{"compound": "Hf4Cr", "space_group": "I4/m, No. 87", "system": "at the lattice parameters of Ta4Cr", "method": "GGA-PBEsol", "remark": "without LO-TO splitting", "highest zone-center phonon [cm⁻¹]": 258}
{"compound": "FeIr2Al3", "space_group": "P4/mmm", "method": "GGA-PBEsol", "remark": "without LO-TO splitting", "highest zone-center phonon [cm⁻¹]": 424}
{"compound": "ordered Al0.75In0.25As", "space_group": "P-43m, No. 215", "system": "P = 1.5 GPa", "method": "GGA-PBEsol", "remark": "without LO-TO splitting", "highest zone-center phonon [cm⁻¹]": 368}
{"compound": "Zr3HfSi4", "space_group": "Pm", "method": "GGA-PBEsol", "remark": "without LO-TO splitting", "highest zone-center phonon [cm⁻¹]": 406}
{"compound": "cubic spinel CdIn2O4", "method": "PBEsol+D3(BJ)", "remark": "without LO-TO splitting", "highest zone-center phonon [cm⁻¹]": 595}
{"compound": "HfMoS3Te", "space_group": "P3m1", "system": "-0.8% biaxial strain in the (0001) plane", "method": "r²SCAN+rVV10", "remark": "without LO-TO splitting", "highest zone-center phonon [cm⁻¹]": 394}
{"compound": "Ag3Ga", "space_group": "Pm-3m", "system": "-0.8% biaxial strain in the (111) plane", "method": "HSE", "remark": "without LO-TO splitting", "highest zone-center phonon [cm⁻¹]": 162}
{"compound": "SnCdHg3S5", "space_group": "R3m", "method": "r²SCAN", "remark": "without LO-TO splitting", "highest zone-center phonon [cm⁻¹]": 274}
{"compound": "AuAgCl6", "space_group": "R-3", "system": "-1.5% biaxial strain in the (0001) plane", "method": "HSE", "remark": "without LO-TO splitting", "highest zone-center phonon [cm⁻¹]": 330}
{"compound": "Ta3AlC", "space_group": "Cmcm, No. 63", "method": "PET-OMAD-S (machine-learned potential)", "remark": "without LO-TO splitting", "highest zone-center phonon [cm⁻¹]": 696}
{"compound": "W2MoS6", "space_group": "Cm", "method": "r²SCAN+D3(BJ)", "remark": "without LO-TO splitting", "highest zone-center phonon [cm⁻¹]": 456}
{"compound": "β-cristobalite SiO2", "space_group": "I-42d, No. 122", "system": "under biaxial strain of +4.5% in the (110) plane, other dimensions fixed", "method": "HSE", "remark": "without LO-TO splitting", "highest zone-center phonon [cm⁻¹]": 1173, "experiment": "unstrained SiO2 (P42/mnm): highest zone-centre phonon = 966.2 cm⁻¹ (Raman)"}